{"compound": "PtS2", "system": "2D sheet", "method": "HSE06", "calculated band-gap energy [eV]": 2.73}
{"compound": "Na5Cl3I2", "space_group": "#12", "method": "PBE", "calculated band-gap energy [eV]": 3.47}
{"compound": "Al5P3Sb2", "space_group": "#160", "method": "PET-MAD-S 1.6 (machine-learned potential)", "formation energy per atom [eV atom⁻¹]": -0.46}
{"compound": "h-ScN", "space_group": "#194", "measured": "ScN (Fm-3m): static permittivity = 29.5 (film, spectroscopic ellipsometry)", "method": "PBEsol", "remark": "doubtful", "static ε_r": 34.6}